First-principles data

optB88-vdW predicts that perovskite potassium zinc fluoride (under 15 GPa) has a calculated energy band gap of 4.3 eV.
RS-DDH predicts that Zn6SeSTe4 (I222, No. 23) (-2.4% (010) biaxial strain) has a calculated energy band gap of 0.9 eV.
LDA predicts that LiSc2NbO6 (R3) (+4.5% biaxial strain in the (0001) plane) has a calculated energy band gap of 3.4 eV.
PBEsol predicts that NaCuSe (Cmcm, No. 63) (under 6 GPa) has a calculated energy band gap of 1.1 eV.
SCAN0 gives Sc2GaN3 (Pmmm) a calculated energy band gap of 2.7 eV.
PBEsol gives KRhS2 (P-3m1, No. 164) a calculated energy band gap of 1.0 eV.
HSE06 gives ScTi (P-3m1, No. 164) (periodic 2/2 multilayer) a calculated energy band gap of 0.0 eV.
TASK gives Ag2Ga2S3Te (C2) (-3% biaxial strain in the (001) plane) a calculated energy band gap of 2.2 eV.
HSE12s gives HfNbCSi (Pmn21, No. 31) a calculated energy band gap of 0.0 eV.
When N2 (Pa-3) is measured, the optical gap is 8.5 eV (film, 6 K, VUV absorption). r²SCAN+rVV10 predicts that alpha-nitrogen (N) (under 1.5 GPa) has a calculated energy band gap of 7.3 eV.
Experimentally, unstrained SrCu2O2 (I41/amd) has a band gap of 3.3 eV. HSE03 gives SrCu2O2 (I41/amd) (-2% uniaxial strain along [001]) a calculated energy band gap of 3.0 eV.
In the lab, BiOBr (P4/nmm) shows a band gap of 2.65 eV (powder, diffuse-reflectance absorption edge). r²SCAN+D3(BJ)-ATM predicts that tetragonal BiOBr (P4/nmm) has a calculated energy band gap of 2.6 eV.
HSE06 gives Mg2Y2Au2AgZn (P-4m2, No. 115) (using the Mg2Sc2Au2AgZn cell parameters) a calculated energy band gap of 0.0 eV.
TPSS gives YPdP (F-43m, No. 216) a calculated energy band gap of 0.5 eV.
HISS predicts that Na2LiMoF6 (Fm-3m, No. 225) has a calculated energy band gap of 4.5 eV.
SCAN predicts that Cr3WSb8 (P422, No. 89) has a calculated energy band gap of 0.0 eV.
DD-r²SCANH gives YSI (Pmmn) a calculated energy band gap of 4.5 eV.
r²SCAN+SOC gives SrMgGa4 (P-6m2, No. 187) a calculated energy band gap of 0.0 eV.
HSE06 gives Cu2MgGeSe4 (I-42m, No. 121) (using the Cu2CdGeSe4 cell parameters) a calculated energy band gap of 1.2 eV.
HSE06 predicts that YGa2AlN4 (Pmm2, No. 25) has a calculated energy band gap of 2.8 eV.
rev-vdW-DF2 gives HgZn3SeTe3 (Amm2, No. 38) a calculated energy band gap of 0.0 eV.
As measured, Ba2TiZrO6 (alloy, Pm-3m) has a band gap of 3.3 eV (diffuse reflectance). DD-PBE0 predicts that Ba2TiZrO6 (Amm2, No. 38) has a calculated energy band gap of 4.6 eV.
TASK predicts that SnPb2O4 (P1) (+3% biaxial strain in the (001) plane) has a calculated energy band gap of 2.6 eV.
HSE06 gives Pb4Hg2S3Se3 (C2/m, No. 12) (remark: doubtful) a calculated energy band gap of 0.4 eV.
HSE06 predicts that Sc2HfAlC (P4/mmm, No. 123) has a calculated energy band gap of 0.0 eV.
mBEEF gives Ti3NbN2 (Imm2, No. 44) a calculated energy band gap of 0.0 eV.
LDA (VWN) gives Mn3FeAl4 (P4/mmm, No. 123) a calculated energy band gap of 0.0 eV.
PBEsol gives NbZrAg (I4mm, No. 107) a calculated energy band gap of 0.0 eV.
Experimentally, unstrained SiO2 (quartz, P3121) has a band gap of 9.0 eV (approximate). r2SCAN predicts that silica (P21/c, No. 14) (-0.8% (001) biaxial strain) has a calculated energy band gap of 6.4 eV.
r²SCAN+SOC gives HfZr5N6 (P-6m2, No. 187) a calculated energy band gap of 0.0 eV.
MN15-L gives Cd6STe5 (P-3m1) a calculated energy band gap of 0.0 eV.
In the lab, PdP2 (C2/c) shows a band gap of 0.65 eV. LDA predicts that palladium diphosphide (C2/c, No. 15) has a calculated energy band gap of 0.3 eV.